Simulation summary

r2SCAN+rVV10 run on Ge4SeF6 (R3) finished: hole effective mass mh* harmonically averaged over directions = 0.701 mₑ
DFT-PBEsol run on Sn2S3 (C2/m) finished: reflectance at 589 nm = 28.72 %, n at 589 nm = 3.093, Im(ñ) at 589 nm = 0.777, n at 193 nm = 1.255, Im(ñ) at 193 nm = 2.273
DFT-r2SCAN run on W4Ta3Mo9 (Pm-3m), +2.4% biaxial strain in (110), no Poisson relaxation finished: N(E) within ~0.4 eV of EF = 0.447 states/eV per atom, energy relative to the unstrained structure = 32.61 meV/atom, average in-plane stress (tensile positive) = 13.18 GPa
DFT-r2SCAN run on Cd2SnMgO4 (Imm2) finished: volume = 17 Å^3/atom
DFT-HSE06 run on ordered In0.6Al0.4P0.2Sb0.8 (C2), -1.5% equibiaxial strain in (001) finished: a-axis lattice constant = 13.67 Å, b = 6.157 Å, c-axis lattice parameter = 9.883 Å, theoretical density = 5.095 g/cm^3, average distance from each atom to its closest neighbor = 2.574 Å, shortest Sb nearest-neighbour distance = 2.660 Å
LDA+SOC run on MnCu2Ga (Fm-3m), initial space group I4/mmm finished: computed bandgap = 0.0 eV
DFT-r2SCAN run on Ca2LaInS4 (Imma), Imma order with 62% unlike pairs finished: volume = 26 Å^3/atom
DFT-r2SCAN run on Mn2Co4AlGe (R-3m) finished: volume = 11 Å^3/atom
CHGNet 0.3.0 (machine-learned potential) run on Zr2InN MAX phase finished: volume = 18 Å^3/atom
AM05 run on Mg2C3 (Pnnm), at 12 gigapascals finished: CBM effective mass = 0.44 mₑ
MS-B86bl run on TaReGe (P-62m), using the TaCrGe cell parameters finished: N(E) within ~0.2 eV of EF = 0.717 states/eV per atom
DFT-HSE06 run on WPtNi2Al4 (R3m) finished: formation energy = -0.5 eV per atom
DFT-HSE06 run on Al6SbAs5 (R3) finished: computed direct gap Eg,dir = 2.138 eV, arithmetic mean of the Voigt and Reuss shear moduli = 41.12 GPa, polycrystalline Young's modulus (Hill) = 103.6 GPa, C11 = 132.1 GPa, C12 = 48.13 GPa, C13 = 34.02 GPa
SevenNet-0 (machine-learned potential) run on BeHg3STe3 (R3m) (remark: without LO-TO splitting) finished: highest Γ-point phonon frequency = 440 cm⁻¹
rVV10 run on Mg3Zn3SeTe5 (P3m1) finished: computed direct gap Eg,dir = 0.838 eV
DFT-HSE06 run on macedonite (PbTiO3) finished: a-axis lattice constant = 3.807 Å, c-axis lattice parameter = 4.687 Å, theoretical density = 7.406 g/cm^3, average distance from each atom to its closest neighbor = 1.966 Å, shortest O nearest-neighbour distance = 1.715 Å, maximum distance from O to its first-shell neighbors = 1.974 Å; vs measured: a = 3.9 Å (tetragonal perovskite, ceramic, 300 K, powder XRD), density = 7.9 g/cm³ (single crystal)